Simulation summary

Q: What does DFT (PBEsol) give for rock-salt CaS in Fm-3m (+2.4% biaxial strain in the (001) plane, other dimensions held)?
A: The mean NN distance is 2.816 angstrom, the shortest bond length from S to its first coordination sphere is 2.816 angstrom and the largest S–ligand distance in the first coordination shell is 2.883 angstrom.

Q: What does PET-OMAD-S (machine-learned potential) give for tetragonal Ru2 Sc1 Zr1 in P4/mmm, no. 123?
A: The atomic volume is 16.3 A^3/atom.

Task: estimate the DFT (PBEsol) result for As1 Ga1.
Answer: atomic volume 22.7 A^3/atom
Experiment gives it a volume of 22.59 Å³/atom (diffraction).

Q: What does DFT (PBEsol) give for rock-salt BaSe (3 GPa)?
A: The directionally averaged hole effective mass (harmonic mean) is 0.434 m₀, the Hill shear modulus is 25.00 GPa, the modulus of elasticity (Hill average) is 64.87 GPa, the second-order elastic constant C11 is 126.7 GPa and the second-order elastic constant C12 is 16.78 GPa.

Q: What does PET-OMAD-S (machine-learned potential) give for tetragonal Al1 In2 P3 in I-4m2, no. 119?
A: The second-order elastic constant C44 is 44.28 GPa, the Poisson's ratio (Voigt–Reuss–Hill average) is 0.295, the empirically predicted hardness H_V is 5.094 GPa, the v_L (polycrystal) is 5.319 km s⁻¹, the v_t (polycrystal) is 2.870 km s⁻¹ and the Debye temperature Θ_D from the average sound velocity is 332.4 K.

Task: estimate the PET-OMAD-S (machine-learned potential) result for orthorhombic Cu2 O3 Si1 in Cmc2_1, no. 36.
Answer: atomic volume 11.8 A^3/atom

Task: estimate the DFT (PBEsol) result for Ga4Sb3As in P-43m.
Answer: bulk elastic modulus 55 GPa

Task: estimate the PET-MAD-S 1.6 (machine-learned potential) result for Li2AlZn in F-43m (1 + 1 superlattice).
Answer: Debye temperature Θ_D from the average sound velocity 503.0 K

Task: estimate the PET-OMAD-S (machine-learned potential) result for wurtzite BeO in P63mc (at 12 GPa).
Answer: Hill shear modulus 154.2 GPa, modulus of elasticity (Hill average) 386.4 GPa, second-order elastic constant C11 482.0 GPa, second-order elastic constant C12 174.0 GPa, second-order elastic constant C13 117.9 GPa and second-order elastic constant C33 565.0 GPa
As measured, BeO (P63mc) at ambient pressure has a Young's modulus of 345 GPa (ceramic, 99.5% pure), a C11 of 460 GPa (from X-ray data) and a C13 of 88.48 GPa (single crystal). As measured, BeO (bromellite, P63mc) at ambient pressure has a shear modulus of 162 GPa (298 K). As measured, BeO (wurtzite, P63mc) at ambient pressure has a C12 of 126.5 GPa (single crystal, 298 K, adiabatic) and a C33 of 491.6 GPa (298 K, ultrasonic).

Q: What does MACE-MPA-0 (machine-learned potential) give for fluorite-type AuAl2 (10 GPa)?
A: The atomic volume is 17.2 A^3/atom.
Experiment gives AuAl2 (Fm-3m) at ambient pressure a volume of 18.00 Å³/atom (diffraction).

Task: estimate the DFT (PBEsol) result for α-CsHF2 in I4/mcm.
Answer: frequency of the lowest Γ-point optical mode (negative values denote imaginary frequencies) 49.09 cm⁻¹

Q: What does r2SCAN meta-GGA give for trigonal C1 N1 Nb1 Ti1 in P3m1, no. 156?
A: The density of states within about 0.2 eV of the Fermi energy is 0.404 states/eV per atom, the avg. Fermi velocity v_F is 3.459 10⁵ m/s, the Hill shear modulus is 163.3 GPa, the modulus of elasticity (Hill average) is 408.9 GPa, the second-order elastic constant C11 is 492.8 GPa and the second-order elastic constant C12 is 115.8 GPa.
In the lab, C1 N1 Nb1 Ti1 (alloy, Fm-3m) shows a Young's modulus of 460 GPa (sound velocity).